First-principles data

rhombohedral S2W, ultrathin sheet, 3 layers | r2SCAN+D3(BJ)-ATM (remark: doubtful) | E_vac − E_CBM: 3.98 eV
tetragonal RhSi3Th in I4mm, neutral vacant Si site (5-fold site), 25-atom cell | r2SCAN+SOC | electronic density of states near the Fermi level (within about 0.4 eV): 0.385 states/eV per atom
B1 PbS, (0 0 1) slab, 14.8 Å film | DFT (PBEsol) | surface energy γ: 0.27 J/m2
monoclinic GeN2OSi in P2_1, (1 0 0) slab, 9.7 Å film | DFT (PBE) | mean nearest-neighbour (NN) spacing: 1.691 angstrom | geometric slab thickness excluding atomic radii: 8.142 angstrom | minimum interatomic distance: 1.611 angstrom
cubic AuGaLi2 in F-43m | r2SCAN meta-GGA | cell parameter a: 6.164 angstrom | theoretical density: 7.957 g/cc | mean nearest-neighbour (NN) spacing: 2.669 angstrom | minimum interatomic distance: 2.669 angstrom [experimental value: a = 6.188 Å]
tetragonal ordered Hf0.5Ti0.5Se2 in I4_1/amd, (1 1 0) slab, 9.3 Å film | DFT (PBEsol) | E_vac − E_CBM: 5.19 eV
rhombohedral C3NTi4 in R-3m | DFT (PBE) (remark: doubtful: it includes the strain energy of another functional's geometry) | heat of formation: -1.15 eV atom⁻¹
orthorhombic AlBr4Cs in Pnma | DFT (PBE) | heat of formation: -1.56 eV atom⁻¹
NTi, (0 0 1) slab, 17.0 Å film | PET-MAD-S 1.6 (machine-learned potential) | surface energy γ: 1.31 J/m2
MgZnSe2 in P3m1, (11-20) surface, 10.2 Å film | DFT (PBEsol) | VBM depth below vacuum: 5.96 eV
tetragonal CoFeLa2Si2 in P-4m2, neutral Fe antisite on the Si site, 24-atom cell | DFT (PBE) | average outward relaxation of the first-neighbor shell around the defect: -0.022 angstrom | maximum atomic displacement in the host lattice: 0.039 angstrom
Ge5C3 in P-43m | DFT (PBE) | bulk modulus B0: 117 GPa
WMoS4 in Pm, sheet, 2 layers | PBE+D3(BJ) | cleavage energy Ecl: 0.56 J/m2
monoclinic InN4ScY2 in C2/m, (0 1 0) slab, 8.4 Å film | r2SCAN+D3(BJ)-ATM | surface energy γ: 2.55 J/m2
orthorhombic ordered Sn0.5Si0.5 in Cmc2_1 | DFT (PBEsol) | cell volume per atom: 26.9 Å3/atom
monoclinic CaHLiO4Si in P2_1 | DFT (PBEsol) | hole effective mass (harmonic mean over directions): 1.570 m_e
rhombohedral AlBN2 in R3m, (11-20) slab, 5.7 Å film | DFT (PBEsol) | surface energy γ: 0.92 J/m2
monoclinic Fe5Ni2 in C2/m, (1 0 0) slab, 8.2 Å film | DFT (PBEsol) | electronic density of states near the Fermi level (within about 0.2 eV): 1.133 states/eV per atom | spin polarization ratio near the Fermi energy: -41.43 % | largest local magnetic moment (spin contribution): 2.598 μB
monoclinic HfS2Se2Zr in P2/m, ultrathin sheet, 2 layers | PBE+D3(BJ) | hole effective mass (harmonic mean over directions): 0.188 m_e
ScTaGaAl in Pmm2 | DFT (PBE) | calculated electronic band gap: 0.00 eV
tetragonal MoNTa in P4/nmm | DFT (PBEsol) | electronic density of states near the Fermi level (within about 0.2 eV): 0.251 states/eV per atom
rhombohedral CSi3 in R3m | DFT (PBEsol) | cell volume per atom: 14.2 Å3/atom
anti-NiAs-type NNb, (10-10) slab, 10.2 Å film | DFT (PBE) | vacuum work function: 3.53 eV [experimental value: NNb (phase not stated): work function 3.92 eV]
Nb2CS2 in R-3m, Ta substituting for Nb, 12.5% Ta | PBE+D3(BJ) | electronic density of states near the Fermi level (within about 0.4 eV): 0.285 states/eV per atom